{"compound": "In8P7As", "space_group": "Fmm2, No. 42", "method": "MACE-MPA-0+D3(BJ) (machine-learned potential)", "elastic-constant Debye temperature TD [K]": 268.2}
{"compound": "IrGe", "space_group": "P21/c", "method": "PBEsol", "elastic-constant Debye temperature TD [K]": 316.9, "experimental value": "IrGe (orthorhombic MnP-type, Pnma): Debye temperature = 158 K (ceramic, calorimetric, low-temperature specific heat fit below 6 K)"}
{"compound": "Ba2TlNbO6", "space_group": "C2/m, No. 12", "method": "MACE-MPA-0 (machine-learned potential)", "elastic-constant Debye temperature TD [K]": 295.9}
{"compound": "Cu2PbSeS2", "space_group": "Cc, No. 9", "system": "at the lattice parameters of Cu2GeSeS2", "method": "PBEsol", "elastic-constant Debye temperature TD [K]": 164.9}